{"compound": "Al1 Pd2 Ta1", "space_group": "Cmmm, No. 65", "method": "r²SCAN", "crystal density [g/cm3]": 11.60, "⟨dNN⟩ [Å]": 2.661, "mean bond length at the Ta site for 12-fold coordination [Å]": 2.872}
{"compound": "barium digermanate", "space_group": "C2/c, No. 15", "method": "HSE06", "crystal density [g/cm3]": 5.826, "⟨dNN⟩ [Å]": 1.887, "lattice parameter along the a axis [Å]": 6.949, "cell length b [Å]": 9.234, "length of lattice vector c [Å]": 6.983, "lattice angle β of the conventional cell [degrees]": 112.7}
{"compound": "Cl4 Tl2 Yb1", "space_group": "I4/mmm, No. 139", "method": "r²SCAN", "crystal density [g/cm3]": 5.339, "⟨dNN⟩ [Å]": 2.769, "lattice parameter along the a axis [Å]": 5.311, "length of lattice vector c [Å]": 15.96, "Tl-site bond length averaged over the 9 nearest neighbours [Å]": 3.567}
{"compound": "Tl3AsO4", "space_group": "P63", "method": "r²SCAN", "crystal density [g/cm3]": 7.255, "⟨dNN⟩ [Å]": 2.005, "lattice parameter along the a axis [Å]": 8.738, "length of lattice vector c [Å]": 5.206, "experiment": "a = 8.526, c = 5.238 Å (single crystal, 298 K, single-crystal X-ray diffraction)"}
{"compound": "Ge2 O3 S1", "space_group": "P2₁, No. 4", "method": "r²SCAN", "crystal density [g/cm3]": 3.607, "lattice parameter along the a axis [Å]": 5.026, "cell length b [Å]": 7.320, "length of lattice vector c [Å]": 5.640, "lattice angle β of the conventional cell [degrees]": 90.69, "mean bond length at the S site for 2-fold coordination [Å]": 2.195}
{"compound": "Cs1 Li1 Se2 Zn1", "space_group": "I-4m2, No. 119", "method": "r²SCAN", "crystal density [g/cm3]": 4.641, "⟨dNN⟩ [Å]": 2.770, "lattice parameter along the a axis [Å]": 4.205, "length of lattice vector c [Å]": 14.70, "Se-site bond length averaged over the 4 nearest neighbours [Å]": 2.526}
{"compound": "Cu2AlSi", "space_group": "Fm-3m", "method": "r²SCAN", "crystal density [g/cm3]": 5.827, "⟨dNN⟩ [Å]": 2.564, "lattice parameter along the a axis [Å]": 5.922, "Cu-site bond length averaged over the 8 nearest neighbours [Å]": 2.564}
{"compound": "Al2 Eu1 Ga1 Si1", "space_group": "I4mm, No. 107", "method": "PBEsol", "crystal density [g/cm3]": 5.344, "⟨dNN⟩ [Å]": 2.641, "lattice parameter along the a axis [Å]": 4.148, "length of lattice vector c [Å]": 10.97, "Eu-site bond length averaged over the 16 nearest neighbours [Å]": 3.309}
{"compound": "Al1 In2 N4 Sc1", "space_group": "Cmmm, No. 65", "method": "HSE06", "crystal density [g/cm3]": 6.617, "⟨dNN⟩ [Å]": 2.182, "lattice parameter along the a axis [Å]": 6.326, "cell length b [Å]": 8.926, "length of lattice vector c [Å]": 3.179, "Al-site bond length averaged over the 6 nearest neighbours [Å]": 2.172}
{"compound": "strontium scandate", "space_group": "Fd-3m, No. 227", "method": "r²SCAN", "crystal density [g/cm3]": 4.046, "⟨dNN⟩ [Å]": 2.170, "lattice parameter along the a axis [Å]": 9.256, "Sr-site bond length averaged over the 4 nearest neighbours [Å]": 2.326, "experiment": "SrSc2O4 (Pnma): density 4.59 g/cm³"}
{"compound": "Cd1 Mg2 Se5 Zn2", "space_group": "Imm2, No. 44", "method": "r²SCAN", "crystal density [g/cm3]": 4.505, "⟨dNN⟩ [Å]": 2.518, "lattice parameter along the a axis [Å]": 4.139, "cell length b [Å]": 4.143, "length of lattice vector c [Å]": 29.52, "Se-site bond length averaged over the 4 nearest neighbours [Å]": 2.544}
{"compound": "Mg1 Se2 Te2 Zn3", "space_group": "Cm, No. 8", "method": "HSE06", "crystal density [g/cm3]": 4.878, "⟨dNN⟩ [Å]": 2.531, "lattice parameter along the a axis [Å]": 15.67, "cell length b [Å]": 4.238, "length of lattice vector c [Å]": 7.351, "lattice angle β of the conventional cell [degrees]": 117.9}
{"compound": "Ba2Pd2Si3Ge3", "space_group": "C2", "method": "PBEsol", "crystal density [g/cm3]": 6.508, "⟨dNN⟩ [Å]": 2.655, "lattice parameter along the a axis [Å]": 6.329, "cell length b [Å]": 10.08, "length of lattice vector c [Å]": 6.315, "lattice angle β of the conventional cell [degrees]": 90.60}
{"compound": "Ir1 Nb4", "space_group": "I4/m, No. 87", "method": "r²SCAN", "crystal density [g/cm3]": 10.93, "⟨dNN⟩ [Å]": 2.790, "lattice parameter along the a axis [Å]": 7.183, "length of lattice vector c [Å]": 3.321, "Ir-site bond length averaged over the 8 nearest neighbours [Å]": 2.808}
{"compound": "Cd1 Mg5 O6", "space_group": "Amm2, No. 38", "method": "r²SCAN", "crystal density [g/cm3]": 3.871, "⟨dNN⟩ [Å]": 2.015, "lattice parameter along the a axis [Å]": 4.314, "cell length b [Å]": 3.523, "length of lattice vector c [Å]": 18.63, "Cd-site bond length averaged over the 5 nearest neighbours [Å]": 2.191}
{"compound": "As1 B2 In1 Sb2", "space_group": "P3m1, No. 156", "method": "r²SCAN", "crystal density [g/cm3]": 5.830, "⟨dNN⟩ [Å]": 2.273, "lattice parameter along the a axis [Å]": 3.448, "length of lattice vector c [Å]": 12.59, "B-site bond length averaged over the 4 nearest neighbours [Å]": 2.175}
{"compound": "TiRh3", "space_group": "Pm-3m", "system": "-1.5% uniaxial strain along [001]", "method": "r²SCAN", "crystal density [g/cm3]": 10.67, "⟨dNN⟩ [Å]": 2.688, "shortest Ti–neighbor distance in the first coordination shell [Å]": 2.688, "longest center-to-vertex distance in the Ti coordination polyhedron [Å]": 2.715, "mean ε_trans [%]": 0.511, "experiment": "unstrained TiRh3 (Pm-3m): density 10.51 g/cm³"}
{"compound": "LaLuPt2", "space_group": "Amm2", "method": "r²SCAN", "crystal density [g/cm3]": 12.71, "⟨dNN⟩ [Å]": 2.922, "lattice parameter along the a axis [Å]": 4.501, "cell length b [Å]": 3.824, "length of lattice vector c [Å]": 10.69, "Lu-site bond length averaged over the 7 nearest neighbours [Å]": 3.004}
{"compound": "Gd3ScO", "space_group": "Pm-3m", "system": "+1.2% biaxial strain in the (001) plane", "method": "PBEsol", "remark": "not the ground state", "crystal density [g/cm3]": 7.764, "⟨dNN⟩ [Å]": 2.615, "shortest Gd–neighbor distance in the first coordination shell [Å]": 2.387, "longest center-to-vertex distance in the Gd coordination polyhedron [Å]": 2.442, "strain perpendicular to the (001) plane [%]": -1.076}
{"compound": "In1 Ni1 Ru1 Sc1", "space_group": "F-43m, No. 216", "method": "r²SCAN", "crystal density [g/cm3]": 8.423, "⟨dNN⟩ [Å]": 2.735, "lattice parameter along the a axis [Å]": 6.316, "In-site bond length averaged over the 8 nearest neighbours [Å]": 2.735}
{"compound": "Au2 In2 Mg1 Sr1", "space_group": "P-3m1, No. 164", "method": "r²SCAN", "crystal density [g/cm3]": 8.376, "⟨dNN⟩ [Å]": 2.917, "lattice parameter along the a axis [Å]": 4.711, "length of lattice vector c [Å]": 7.588, "In-site bond length averaged over the 7 nearest neighbours [Å]": 2.933}
{"compound": "Ge1 Si7", "space_group": "R3m, No. 160", "method": "PBEsol", "crystal density [g/cm3]": 2.750, "⟨dNN⟩ [Å]": 2.355, "lattice parameter along the a axis [Å]": 3.860, "length of lattice vector c [Å]": 37.81, "Ge-site bond length averaged over the 4 nearest neighbours [Å]": 2.382}
{"compound": "lanthanum aluminate", "space_group": "Imma, No. 74", "method": "r²SCAN", "crystal density [g/cm3]": 6.513, "⟨dNN⟩ [Å]": 2.021, "lattice parameter along the a axis [Å]": 5.360, "cell length b [Å]": 7.572, "length of lattice vector c [Å]": 5.375, "mean bond length at the Al site for 6-fold coordination [Å]": 1.903, "experiment": "LaAlO3 (rhombohedral perovskite, R-3c): density 6.51 g/cm³"}
{"compound": "Lu2 O12 Sc4 Ta1", "space_group": "P1, No. 1", "method": "r²SCAN", "crystal density [g/cm3]": 6.663, "⟨dNN⟩ [Å]": 2.042, "lattice parameter along the a axis [Å]": 6.129, "cell length b [Å]": 6.145, "length of lattice vector c [Å]": 6.232, "mean bond length at the Sc site for 6-fold coordination [Å]": 2.141}